DFT results

We ran PET-OMat-S+D3(BJ) (machine-learned potential) on KBiS2 (P-3m1) and found that its atomic volume is 26.9 Å³/atom. Measurements on KBiS2 (R-3m) find a volume of 27.18 Å³/atom (293 K, diffraction).

When NbLaSe$_{4}$ (I4$_{1}$/a) is calculated with evGW@r2SCAN, the calculated E$_{g}$ is 2.08 eV.

When AlScN$_{2}$ (Pmc2$_{1}$) (uniaxial strain ε = -0.75% along [010]) is calculated with DFT (PBEsol) (remark: doubtful), the lattice constant b is 6.056 Å, the cell length c is 4.567 Å and the strain averaged over the two transverse directions is 0.534 %.

When RbLiTeI6 (P312) is calculated with PET-MAD-S 1.6 (machine-learned potential), the formation energy is -0.93 eV/atom.

When Sn$_{2}$Cd$_{2}$S$_{3}$Te (Amm2) is calculated with r2SCAN+rVV10 (remark: doubtful: it relaxed to a cell whose proportions differ from the given one's by over 8%), the formation energy is -0.43 eV/atom.

We ran LDA+SOC on In$_{2}$AuAsTe$_{2}$ (I$\bar{4}$m2) (remark: without LO-TO splitting) and found that its top zone-centre optical mode is 207 cm⁻¹.

When Ni$_{2}$Sc$_{2}$Ge (Immm) is calculated with PET-OMat-S (machine-learned potential) (remark: without LO-TO splitting), the top zone-centre optical mode is 266 cm⁻¹.

When InCuNiRh (F$\bar{4}$3m) is calculated with hybrid DFT (HSE06), the formation energy is -0.23 eV/atom.

When Ge$_{2}$N$_{2}$O (Cmc2$_{1}$) (uniaxial strain ε = -1% along [010]) is calculated with BLYP, the atomic volume is 14.7 Å³/atom. In the lab, unstrained Ge2N2O (Cmc21) shows a volume of 13.68 Å³/atom (diffraction).

We ran SevenNet-0 (machine-learned potential) on Hg5S4Se (Cm) and found that its compression modulus is 46 GPa.

When Li3NbS4 (P-43m) is calculated with DFT-LDA (remark: doubtful: it includes the strain energy of another functional's geometry), the formation energy is -1.17 eV/atom.

We ran DFT (PBEsol) on Zn$_{2}$AuErY$_{2}$ (P$\bar{3}$m1) and found that its formation energy is -0.55 eV/atom.

We ran r2SCAN+D3(BJ) on C$_{6}$Br$_{4}$O$_{6}$Ru$_{2}$ (C2/m) (at 2 GPa) and found that its lowest optical-branch frequency at the BZ center (negative for an imaginary mode) is 38.74 cm⁻¹.

When YMn2GeSi (I4mm) is calculated with SevenNet-0 (machine-learned potential), the atomic volume is 16.3 Å³/atom.

We ran DFT (PBEsol) on alpha-beryllium oxide (ε$_{biax}$ = +2% in the (10$\bar{1}$0) plane, all other strains zero) (remark: without LO-TO splitting) and found that its top zone-centre optical mode is 845 cm⁻¹. In experiments on unstrained BeO (bromellite, P63mc), the highest zone-centre phonon is 1097 cm⁻¹ (Raman).

When ZnN$_{6}$ (C2) is calculated with hybrid DFT (HSE06) (remark: doubtful: two programs disagree under PBEsol), the cell length c is 7.278 Å.